DFT results

CoNi4Th [Amm2, #38] was studied in DFT (r2SCAN), where its magnetization M equals 0.4 μ_B/atom. Ta2W [I4/mmm, #139] was studied in DFT (r2SCAN), where its bulk modulus equals 234 GPa. Within r2SCAN+rVV10, NaLuSi2O4(OH)4 [P1] is found to have a calculated density of 4.41 g cm⁻³ and an energy relative to competing phases of 32 meV atom⁻¹. Within GW (G0W0 from HSE06), Cs2O2Pb [P-1, #2] is found to have a theoretical E_gap of 3.7 eV. Within r2SCAN+rVV10, S5SnTi2 [P2_1/m, #11] is found to have an E_form of -1.2 eV per atom. Within DFT (r2SCAN), Br3CsV [P6_3/mmc, #194] is found to have a max. atomic moment of 2.51 μ_B, a magnetisation μ_0M of 0.00 T and an energy of the lowest non-ferromagnetic order relative to the ferromagnetic state of -107 meV per magnetic atom. In experiments on it, the ordered moment is 1.87 μB (for V, neutron diffraction). BaHgO2 [R-3m] was studied in DFT (r2SCAN), where its calculated density equals 6.44 g cm⁻³, its energy relative to competing phases equals -171 meV atom⁻¹ and its E_coh per atom equals 3.82 eV per atom. Sr2AlUO6 [Fm-3m] was studied in r2SCAN+U (remark: the magnetic order is undecided), where its magnetization M equals 0.0 μ_B/atom. Within DFT (r2SCAN), NiSc [Pnma, #62] is found to have a bulk modulus of 101 GPa. BeH4O4P2 [I-42d, #122] was studied in r2SCAN+rVV10, where its mean atomic volume equals 25 Å3/atom. Experimentally, BeH4O4P2 (P41212) has a volume of 11.45 Å³/atom (293 K, diffraction). Cl3Er [C2/m, #12] was studied in optB86b-vdW, where its calculated density equals 3.91 g cm⁻³ and its energy relative to competing phases equals 17 meV atom⁻¹. When it is measured, the density is 3.77 g/cm³ (monoclinic, 298 K, X-ray density). Within HSEsol, InLiMg2Te4 [I-4, #82] is found to have a theoretical smallest direct band-gap energy E_g,dir of 2.40 eV, a calculated density of 4.33 g cm⁻³ and an energy relative to competing phases of 6 meV atom⁻¹. BGe2Ti3V3 [P-62m, #189] was studied in DFT (r2SCAN), where its calculated density equals 6.00 g cm⁻³, its energy relative to competing phases equals 41 meV atom⁻¹, its E_coh per atom equals 5.29 eV per atom and its density of states at the Fermi level equals 0.56 per eV per atom. FeSbZr [Pnma, #62] (transition: Néel) was studied in PBE force theorem, Monte Carlo, where its antiferromagnetic ordering temperature T_N (force theorem) equals 355 K. Within r2SCAN+rVV10, KMgInSb2 [P3m1] is found to have a mean atomic volume of 32 Å3/atom. Within r2SCANh, As3Cl2O4Rb [P1, #1] is found to have a mean atomic volume of 22 Å3/atom. BaIPSr [R-3m, #166] was studied in DD-RSH-CAM with spin-orbit coupling, where its theoretical E_gap equals 2.6 eV. Within the Wannier-Mott model (on r2SCAN's masses and permittivity), B1 LuN is found to have a theoretical excitonic binding energy entering the optical bandgap of 0.01 eV. MgMoO4 [P3_121, #152] was studied in evGW0 from r2SCAN, where its minimum direct band gap (evGW0) equals 8.22 eV. Experimentally, MgMoO4 (C2/m) has a band gap of 4.97 eV (single crystal, optical absorption edge). Cr4H3O8 [Pm, #6] was studied in PBE+U, where its max. atomic moment equals 2.45 μ_B, its magnetisation μ_0M equals 1.01 T, its spin polarization ratio at the Fermi energy (absolute value) equals 100 % and its energy of the lowest non-ferromagnetic order relative to the ferromagnetic state equals 14 meV per magnetic atom. Within DFT (r2SCAN), Ta5As4 [I4/m] is found to have a magnetization M of 0.0 μ_B/atom. BeMgN4Si2 [Pc, #7] was studied in DFT (r2SCAN), where its ε(0) equals 9. F6Na3Ni [P2_1/m, #11] was studied in r2SCAN+U, where its mean atomic volume equals 12 Å3/atom. When F6Na3Ni (P21/c) is measured, the volume is 12.11 Å³/atom (diffraction). Within DFT (r2SCAN), Mn4Ni3Pt [P4/mmm, #123] is found to have a calculated density of 9.39 g cm⁻³, an energy relative to competing phases of 33 meV atom⁻¹, an E_coh per atom of 4.44 eV per atom and a density of states at the Fermi level of 0.32 per eV per atom. Ba2Nb3O10Rb [Cmcm, #63] was studied in DFT (r2SCAN), where its mean atomic volume equals 14 Å3/atom. Within DFT (r2SCAN), Ba2GdO6Ta [Fm-3m, #225] is found to have a max. atomic moment of 6.83 μ_B, a magnetisation μ_0M of 0.53 T and an energy of the lowest non-ferromagnetic order relative to the ferromagnetic state of 0.0 meV per magnetic atom. B2Co3Mn3 [P2_1, #4] was studied in DFT (r2SCAN), where its magnetization M equals 1.7 μ_B/atom. TiO(SO4) [P4/nmm] (no spin) was studied in r2SCAN+U, where its mean atomic volume equals 12 Å3/atom. In experiments on TiO(SO4) (Pnma), the volume is 12.95 Å³/atom (298 K, diffraction). Within DFT (r2SCAN), Fe3Mn3P2Si [P-6, #174] is found to have an E_form of -0.5 eV per atom. K2NbTlPo4 [I-42m] was studied in hybrid DFT (HSE06), where its theoretical smallest direct band-gap energy E_g,dir equals 1.40 eV. Within DFT (r2SCAN), AgCs2F6Ga [Fm-3m, #225] is found to have a mean atomic volume of 17 Å3/atom. Within rev-vdW-DF2, NNaSn [P6_3mc, #186] is found to have an E_form of -0.2 eV per atom.